Calculated properties

With DFT-PBEsol, we obtain for rhombohedral P6Sc8Sn (space group R-3) (pressure: 1.5 GPa) a cell volume per atom of 20 Å³ per atom.

With r2SCAN+rVV10, we obtain for tetragonal Ag3Al3Co2 (space group P4/mmm) (pressure: 10 GPa) (remark: doubtful) a cell volume per atom of 13 Å³ per atom.

With DFT-r2SCAN, we obtain for rhombohedral ordered Ta0.2Nb0.8N (space group R-3m) (pressure: 1.5 GPa) a cell volume per atom of 11 Å³ per atom.

Calculations on tetragonal BiHf2SbTi2 (space group I4mm) with PET-MAD-S 1.6 (machine-learned potential) yield a B0 of 109 GPa.

With DFT (LDA), we obtain for cubic K2SnCl6 (space group Fm-3m) a cell volume per atom of 25 Å³ per atom. In the lab, it shows a volume of 27.64 Å³/atom (diffraction).

Calculations on AlB2Mn2 MAB phase (ε_biax = +1.2% in the (100) plane) with DFT-PBEsol yield a calculated band gap Eg of 0.0 eV. When unstrained AlB2Mn2 (Cmmm) is measured, the band gap is 0 eV (metallic, no gap).

Calculations on triclinic HgLi2S3SeSi (space group P1) with OFR2 (remark: doubtful: it includes the strain energy of another functional's geometry) yield an energy measured from that of the Cm ordering with an unlike-pair fraction of 67% of 3.524 meV atom⁻¹.

With DFT-r2SCAN, we obtain for monoclinic CdPbS3SeSn2 (space group Cm) a hole conductivity effective mass (directional harmonic mean) of 0.214 m_e.